First-principles data

crystal; symmetry; system; method; remark; result; measured
Ga2AlPSb2; P1; neutral Al-on-Ga antisite (site 2 of 4), 36-atom cell; PBEsol; -; "calculated largest Eg near the Fermi energy 0.245 eV; calculated highest occupied to lowest unoccupied eigenvalue gap 0.245 eV"; -
CsSc2F7; Cmmm; Ti substituting for Sc, 1 in 8; PBEsol; -; "calculated largest Eg near the Fermi energy 4.513 eV; calculated highest occupied to lowest unoccupied eigenvalue gap 0.247 eV"; -
BaLaAgS3; C2/m, monoclinic; neutral Ba-on-La antisite defect, 36-atom supercell; vdW-DF2; -; "calculated largest Eg near the Fermi energy 1.237 eV; calculated highest occupied to lowest unoccupied eigenvalue gap 0.000 eV"; -
β-Si3N4; P63/m, hexagonal; Rh on the Si site, sublattice concentration 1/18; HISS; doubtful; calculated largest Eg near the Fermi energy 2.400 eV; undoped Si3N4 (amorphous): band gap 5.0 eV (298 K)
KAg2PSe4; I-42m; Ge substituting for P, 1 in 4; MS1; -; "calculated largest Eg near the Fermi energy 0.582 eV; calculated highest occupied to lowest unoccupied eigenvalue gap 0.000 eV"; -
In6GaP7; Imm2, orthorhombic; -; TASK; -; "calculated largest Eg near the Fermi energy 1.792 eV; calculated highest occupied to lowest unoccupied eigenvalue gap 1.792 eV"; -
GaAl5P3Sb3; Pmm2, orthorhombic; neutral Ga-on-P antisite defect (site 2 of 2), 24-atom supercell; DD-RSH-CAM; doubtful: the moment doesn't fit the electron count, so bands are partly filled on this k-mesh; "calculated largest Eg near the Fermi energy 0.293 eV; calculated highest occupied to lowest unoccupied eigenvalue gap 0.000 eV; net spin magnetic moment per cell 1 μ_B; maximum atom-resolved spin moment 0.144 μ_B"; -
InAl7PAs7; Cm; neutral As vacancy (site 1 of 5), 32-atom cell; HSE06; -; "calculated largest Eg near the Fermi energy 0.516 eV; calculated highest occupied to lowest unoccupied eigenvalue gap 0.000 eV"; -
MnTe; I-4m2, tetragonal; Sb on the Te site, sublattice concentration 1/16; r2SCAN+SOC; -; "calculated largest Eg near the Fermi energy 1.292 eV; calculated highest occupied to lowest unoccupied eigenvalue gap 0.000 eV"; undoped MnTe (P63/mmc): band gap 1.27 eV
ZrSn3S4Se4; C2/m, monoclinic; As on the S site (next to 3 Sn), As doping level: 25%; HSE06; -; "calculated largest Eg near the Fermi energy 0.384 eV; calculated highest occupied to lowest unoccupied eigenvalue gap 0.000 eV"; -
ordered GeSe0.5Te0.5; R3m, rhombohedral; -; r2SCANh; -; "calculated largest Eg near the Fermi energy 0.963 eV; calculated highest occupied to lowest unoccupied eigenvalue gap 0.963 eV"; -
alpha-GeSe; -; Zn on the Ge site, sublattice concentration 1/16; HLE17; -; "calculated largest Eg near the Fermi energy 1.526 eV; calculated highest occupied to lowest unoccupied eigenvalue gap 1.526 eV"; undoped GeSe (orthorhombic, Pnma): band gap 1.16 eV
Cs2HfBrI5; I4mm, tetragonal; neutral interstitial Hf, 36-atom supercell; HSE06+SOC; doubtful: the moment doesn't fit the electron count, so bands are partly filled on this k-mesh; "calculated largest Eg near the Fermi energy 0.779 eV; net spin magnetic moment per cell 1.875 μ_B; maximum atom-resolved spin moment 0.609 μ_B; maximum absolute local orbital moment 0.211 μ_B"; -
ordered Mg0.75Hg0.25Se; P-43m, cubic; -; HSE06; -; "calculated largest Eg near the Fermi energy 2.289 eV; calculated highest occupied to lowest unoccupied eigenvalue gap 2.289 eV"; -
SnS2; R-3m, rhombohedral; Rh on the Sn site (site 2 of 2), sublattice concentration 1/12; HSE06+D3(BJ); -; "calculated largest Eg near the Fermi energy 1.298 eV; calculated highest occupied to lowest unoccupied eigenvalue gap 0.257 eV; net spin magnetic moment per cell 1 μ_B; maximum atom-resolved spin moment 0.133 μ_B"; undoped SnS2 (P-3m1): band gap 2.31 eV
Mg2GeO4; R-3; neutral Mg vacancy (site 2 of 2), 42-atom cell; LDA; -; "calculated largest Eg near the Fermi energy 3.129 eV; calculated highest occupied to lowest unoccupied eigenvalue gap 3.129 eV"; Mg2GeO4 (spinel, Fd-3m): optical gap 5.1 eV (film, spectroscopic ellipsometry)